Simulation summary

| Compound | Space group | Case | Functional | Remark | Result | measured |
|---|---|---|---|---|---|---|
| Ti3NbN | R-3m | W substituting for Nb, 1 in 7 | PBEsol | - | density of states within about 0.4 eV of the Fermi energy 0.667 states/eV per atom | - |
| InCr4NiSe8 | F-43m, No. 216 | point defect V_Se^{0} (next to 3 Cr and 1 Ni), 28 atoms per supercell | r2SCAN | doubtful | density of states within about 0.4 eV of the Fermi energy 0.262 states/eV per atom; spin polarization near the Fermi level 54.22 %; total spin magnetic moment of the cell 25.95 μB; maximum local spin moment 3.410 μB | - |
| ZrMn6Sn6 | P6/mmm, No. 191 | - | optB86b-vdW | - | density of states within about 0.4 eV of the Fermi energy 0.579 states/eV per atom; spin polarization near the Fermi level -0.30 %; maximum local spin moment 2.228 μB | ordered moment = 2.11 μB (powder, for Mn, 2 K, neutron diffraction) |
| TaSnPtS6 | P1, No. 1 | - | HSE06 | doubtful: the cell's symmetry or starting geometry may have kept it from a lower structure | density of states within about 0.4 eV of the Fermi energy 0.262 states/eV per atom | - |
| Ca2Pt4Al3Si | P-4m2 | Sn substituting for Al (5-fold site), 1 in 12 | r2SCAN+D3(BJ)-ATM | - | density of states within about 0.4 eV of the Fermi energy 0.444 states/eV per atom | - |
| ScTiCu4InGa | P4/mmm, No. 123 | - | r2SCAN | - | density of states within about 0.4 eV of the Fermi energy 0.592 states/eV per atom | - |
| Ti4Co7Ge6 | Im-3m, No. 229 | point defect Ni_Ti, 12.5% Ni doping | r2SCAN-L | - | density of states within about 0.4 eV of the Fermi energy 0.656 states/eV per atom | - |
| ZrCuGa | Pnma, No. 62 | point defect Mn_Cu, 1 out of 8 | r2SCAN | - | density of states within about 0.4 eV of the Fermi energy 0.585 states/eV per atom; spin polarization near the Fermi level 8.67 %; maximum local spin moment 3.473 μB | - |
| LaAu7Zn5 | C2, No. 5 | point defect In_Au (next to 9 Au, 1 La and 4 Zn), 1 out of 14 | PBEsol | - | density of states within about 0.4 eV of the Fermi energy 0.362 states/eV per atom | - |
| Y4ScS4 | I4/m, No. 87 | - | r2SCAN+SOC | - | density of states within about 0.4 eV of the Fermi energy 0.559 states/eV per atom | - |
| Mn5Si3-type Y5Si3 | - | point defect Pd_Si, 1 out of 12 | r2SCAN | - | density of states within about 0.4 eV of the Fermi energy 0.634 states/eV per atom | - |
| Ti2IrNiCu2Al2 | P-4m2, No. 115 | point defect Cd_Cu (site 1 of 2), 1 out of 8 | r2SCAN+rVV10 | - | density of states within about 0.4 eV of the Fermi energy 0.515 states/eV per atom | - |
| Sc2Ni4GaGe3 | P-4m2 | - | HSE06 | - | density of states within about 0.4 eV of the Fermi energy 0.451 states/eV per atom | - |
| MgY3Rh8 | Cm, No. 8 | point defect V_Rh^{0} (site 1 of 4), 36 atoms per supercell | r2SCAN | - | density of states within about 0.4 eV of the Fermi energy 0.733 states/eV per atom | - |
| Mg2Pd4AuBi | R-3m, No. 166 | point defect Mg_Bi^{0}, 32 atoms per supercell | HSEsol | - | density of states within about 0.4 eV of the Fermi energy 0.320 states/eV per atom | - |
| W2MoAl | Ama2, No. 40 | point defect Nb_Mo, 1 out of 8 | r2SCAN+rVV10 | - | density of states within about 0.4 eV of the Fermi energy 0.361 states/eV per atom | - |